First-principles data

scandium indium aluminum nitride Sc3In2AlN6 in P-3m1, no. 164, neutral Al-on-In antisite defect (Al_In), 36-atom cell by DD-RSH-CAM → theoretical widest gap near the Fermi level 2.936 eV, theoretical gap between filled and empty levels 2.936 eV
barium aluminum tin hydride BaAlSnH in P3m1, no. 156, (11-20)-oriented surface, 9.1 Å film by HISS → theoretical band gap 0.93 eV
strontium rhodium cobalt silicide Sr2RhCoSi2 in P-4m2, no. 115, neutral Co-on-Si antisite defect (Co_Si), 24-atom cell, from the pure elements by vdW-DF (remark: doubtful: it includes the strain energy of another functional's geometry) → formation energy 2.78 eV
potassium sodium cadmium antimonide KNaCd2Sb2 in P-3m1, no. 164 by DFT-PBEsol → density of states within about 0.4 eV of the Fermi level 0.117 states/eV per atom
Pb3Sn3SeTe5 in P2/m, no. 10 by DFT-HSE06 → theoretical gap between filled and empty levels 0.170 eV
Nb2Se3 in P3m1 by r²SCAN+D3(BJ) → lattice constant a 3.430 Å, lattice constant c 9.858 Å, density 6.987 g/cm³, mean distance to the nearest neighbour 2.590 Å, mean spacing of the layers 9.858 Å [experimental value: Nb2Se3 (Mo2S3 type, P21/m): density 7.012 g/cm³ (X-ray density, X-ray diffraction)]
In4S2Se3Te, neutral Te-on-S antisite defect (Te_S) (site 1 of 2) in a sheet, 20-atom cell by DFT-HSE06 → height between the outermost atoms 6.928 Å, mean outward shift of the defect site's first shell of neighbours 0.202 Å, largest shift of a host atom 0.491 Å
magnesium manganese oxide Mg3MnO4 in I4/mmm, no. 139 by DFT-PBEsol (remark: not the ground state) → magnetic moment 0.62 μB/atom
La3PdGe3 in Imm2, neutral La vacancy (next to 5 Ge and 2 Pd), 35-atom cell by DFT-r2SCAN → mean outward shift of the defect site's first shell of neighbours 0.031 Å, largest shift of a host atom 0.151 Å
RhAu2Zn3 in P4/mmm by BEEF-vdW → density of states within about 0.4 eV of the Fermi level 0.296 states/eV per atom
InGaSSe in P2/m, no. 10, (100)-oriented surface, 14.2 Å film by HISS → theoretical band gap 0.00 eV
stannite Cu2HgSnS4, As atom occupying a Cu lattice site (As_Cu), 1 in 8 by TASK → theoretical widest gap near the Fermi level 0.418 eV, theoretical gap between filled and empty levels 0.418 eV [experimental value: undoped Cu2HgSnS4 (I-42m): band gap 0.9 eV (powder, diffuse reflectance)]
PtCu4Ga intermetallic in P-3m1, no. 164 by DFT-r2SCAN → formation energy -0.17 eV/atom
In2Se5 in I4/m, (100) surface, 10.9 Å film by DFT-PBEsol → surface energy 0.24 J/m2
NbMo intermetallic in Pm-3m, no. 221, Hf atom occupying a Nb lattice site (Hf_Nb), 6.25% Hf by DFT-PBEsol → density of states within about 0.4 eV of the Fermi level 0.722 states/eV per atom
Hg4Mg8Te7SSe4 in P3m1, no. 156 by DFT-HSE06 → theoretical band gap 1.18 eV
Sn3SbBi3 in P-1, no. 2, neutral interstitial Bi (Bi_i), 28-atom cell by DFT (LDA) → density of states within about 0.4 eV of the Fermi level 0.529 states/eV per atom
Nb6CS7 in Pm, far pair by r²SCAN+D3(BJ) (remark: doubtful: it includes the strain energy of another functional's geometry) → interaction energy of the pair (negative for attraction) -0.183 eV
FePd3Cu intermetallic in Cmcm, no. 63, (001)-oriented surface, 7.7 Å film by DFT (LDA) → magnetic moment 0.81 μB/atom
Y2CoIn2 intermetallic in C2/m, no. 12 by PET-OMat-S (machine-learned potential) → shear modulus (Hill average) 23.82 GPa, Young's modulus (Hill average) 62.94 GPa, highest zone-centre vibration of the computed cell 180.6 cm⁻¹, Poisson's ratio (Hill average) 0.321, longitudinal speed of sound in a polycrystal 3.726 km/s, transverse speed of sound in a polycrystal 1.912 km/s
cobalt palladium silicide Co2PdSi2 in P4/mbm, no. 127 by r²SCAN+rVV10 → density of states within about 0.2 eV of the Fermi level 0.510 states/eV per atom
Au3Al2 intermetallic in R-3m, no. 166, (0001)-oriented surface, 10.3 Å film by OFR2 → work function 4.31 eV
Sc3SiTe2 in C2/m, no. 12, (010)-oriented surface, 18.0 Å film by DFT (LDA) → theoretical band gap 0.00 eV
RbNa2Au3Bi2 intermetallic in R-3m, no. 166, Sr atom occupying a Rb lattice site (Sr_Rb), 1 in 4 by MACE-MPA-0 (machine-learned potential) → substitution energy -0.90 eV